Calculated properties

half-Heusler NbRuSb, (111) facet | DFT (r2SCAN) (remark: may be polar) | γ_surf 1.98 J/m2
rhombohedral S8 Sc4 Ti1 (R-3m) | DFT (r2SCAN) | mean atomic volume 20.6 Å3/atom
In7Te10 (R32) | r2SCAN+rVV10 | heat of formation -0.42 eV/atom
In2Te2S (Cc) | r2SCAN+rVV10 | shear modulus 12 GPa | modulus of elasticity in tension 31 GPa
orthorhombic Co2 Ga9 Sc3 (Immm), double counting: fixed, kelvin: 600, wavelength: 800 | r2SCAN+DMFT at 600 K with a fixed double counting, paramagnetic, from the conductivity under 0.5 eV | effective plasma frequency ωp from the DMFT optical spectral weight below 0.5 eV 3.17 eV
monoclinic Be1 Cu1 Ga1 Se3 (Cm) | derived from AMSET without the carriers' screening of phonons (r2SCAN's bands fitted to HSE06's, with spin-orbit coupling), and from the phonons' Boltzmann equation (r2SCAN+rVV10) | peak n-type ZT at 600 K with the lattice thermal conductivity scaled from 300 K 0.128
monoclinic Bi3 In1 S6 (P2_1/m) | hybrid DFT (HSE06) | theoretical minimum direct band gap 1.78 eV
rhombohedral Mg3 Mo1 O6 (R-3) | hybrid DFT (HSE06) | theoretical minimum direct band gap 3.94 eV | theoretical Eg (with SOC) 3.81 eV
orthorhombic Ba1 N8 Si6 (Imm2), temperature: 300, mass of: Ba, mass: 28.0 | Boltzmann equation in r2SCAN, with Ba's mass set to 28 | coherence fraction κC/(κP + κC) at room temperature from r2SCAN BTE calculations with one element's mass modified 0.79 % | four-phonon scattering fraction for heat-carrying modes at room temperature from the Boltzmann transport equation with r2SCAN and an altered atomic mass for one element 7.1 % | κ-weighted median phonon MFP at room temperature with mass substitution on one element (Boltzmann transport, r2SCAN meta-GGA) 179.6 nm | lattice thermal conductivity along the a axis at room temperature from the Boltzmann transport equation in r2SCAN with the atomic mass of one element changed 36.70 W/mK | phonon thermal conductivity along the b axis at room temperature from r²SCAN Boltzmann transport calculations with the mass of one atomic species modified 34.68 W/mK | lattice thermal conductivity along the c axis at room temperature (BTE, r2SCAN, one element's mass modified) 50.55 W/mK
monoclinic Ag2 Ge1 S3 (Cc) | hybrid DFT (HSE06) | theoretical minimum direct band gap 2.13 eV | theoretical Eg (with SOC) 2.02 eV; vs experiment: Ag2 Ge1 S3 (Cmc21): smallest direct gap = 2.13 eV (powder, UV-vis diffuse reflectance), optical gap = 2.04 eV (extrapolated as for an indirect gap, at an unstated temperature, by diffuse reflectance, on a polycrystalline sample)
rhombohedral Cu2 Se1 Y2 (R-3m) | r2SCAN+D4 | magnetic moment per atom 0.00 μB/atom
orthorhombic Fe1 Ga1 Mn1 O4 (Imma) | Boltzmann equation in r2SCAN+U (remark: without scattering by spins) | r2SCAN+U Boltzmann-transport phonon thermal conductivity anisotropy factor (highest/lowest direction) at room temperature 1.05 | lowest directional κL at room temperature (r2SCAN+U, phonon BTE) 15.41 W/mK | average lattice thermal conductivity at room temperature (r2SCAN+U) 15.64 W/mK
orthorhombic O4 Sn1 V1 (Cmmm) | DFT (r2SCAN) | shear modulus 117 GPa | modulus of elasticity in tension 301 GPa
stillwellite-type PrGeBO5 (P3_1), (11-20) facet | r2SCAN+rVV10 | γ_surf 1.06 J/m2
cubic In1 Ni4 Sc1 (F-43m) | DFT (r2SCAN) | bulk modulus B 164 GPa
hexagonal La(OH)3 (P63/m), (12-30) surface | DFT (r2SCAN) | γ_surf 0.45 J/m2
β-tellurium trioxide | rev-vdW-DF2 | magnetic moment per atom 0.00 μB/atom
Sc2SiTe (I41/amd), temperature: 300 | Boltzmann equation in r2SCAN (remark: without scattering by electrons; metallic, and in good metals electrons carry most of the heat; the lattice part leaves out scattering by electrons, so may be too high) | lattice thermal conductivity (κxx + κyy + κzz)/3 at room temperature in r2SCAN 10.7 W/mK | worst-direction phonon thermal conductivity kph at room temperature (Boltzmann transport, r2SCAN) 7.29 W/mK | anisotropy factor κ_lat(max)/κ_lat(min) at room temperature from the BTE with the r2SCAN meta-GGA 1.71
triclinic ordered Ga0.5Al1.5O3 (P-1) | r2SCAN+rVV10 | heat of formation -3.04 eV/atom
columbite manganese niobate | DFT (r2SCAN) | shear modulus 66 GPa | modulus of elasticity in tension 171 GPa
Ga2SeS (P3m1), (0001) surface | r2SCAN+rVV10 | γ_surf 0.09 J/m2
orthorhombic Ag4 Ga4 Sr3 (Immm), (114) facet | DFT (r2SCAN) | work function Φ 3.45 eV
ilmenite-type CuVO3 (R-3) | hybrid DFT (HSE06) | theoretical band-gap energy 1.73 eV
trigonal N1 Ta1 Ti1 (P3m1) | the Boltzmann equation for a metal (on r2SCAN's electron-phonon coupling, with PBEsol's spin-orbit correction) | electron MFP at room temperature (r²SCAN, incl. SOC correction if any) 12.1 nm | electron-phonon resistivity ρe-ph at room temperature 21.63 μΩ·cm | electrical resistivity of a square nanowire 8 nm wide at room temperature (r2SCAN, with any SOC correction) 39.9 μΩ·cm | Drude momentum relaxation time of electrons at room temperature in r2SCAN, with any spin-orbit coupling correction included 22.0 fs | resistivity along the most resistive direction divided by that along the least resistive (r²SCAN, any spin-orbit correction included) 1.62 | r2SCAN electron-phonon resistivity at room temperature in the lowest-resistivity direction, including any SOC correction 16.11 μΩ·cm
rhombohedral praseodymium aluminate | DFT (r2SCAN) | bulk modulus B 206 GPa
tetragonal O6 V2 W1 (P4_2/mnm) | DFT (r2SCAN) | heat of formation -2.54 eV/atom
rhombohedral Cu1 Ge1 P1 Se1 (R3m) | DFT (r2SCAN) | magnetic moment per atom 0.00 μB/atom
orthorhombic B1 Pt3 Zn1 (Cmcm) | DFT (r2SCAN) | shear modulus 42 GPa | modulus of elasticity in tension 118 GPa
rhombohedral Ba3 O9 Te2 (R-3c) | r2SCAN+rVV10 | magnetic moment per atom 0.00 μB/atom
Rb4NaTa5O15 (Pm) | r2SCANh | theoretical band-gap energy 3.54 eV
Dy2TeSe2 (Immm) | r2SCAN+rVV10 | heat of formation -2.00 eV/atom
TiWB3 (Cmcm), spin-orbit: if heavy | Ziman's formula (on r2SCAN's electron-phonon coupling, with PBEsol's spin-orbit correction) | temperature coefficient of the phonon-limited resistivity at room temperature (r2SCAN, with any spin-orbit correction) 0.453 % per K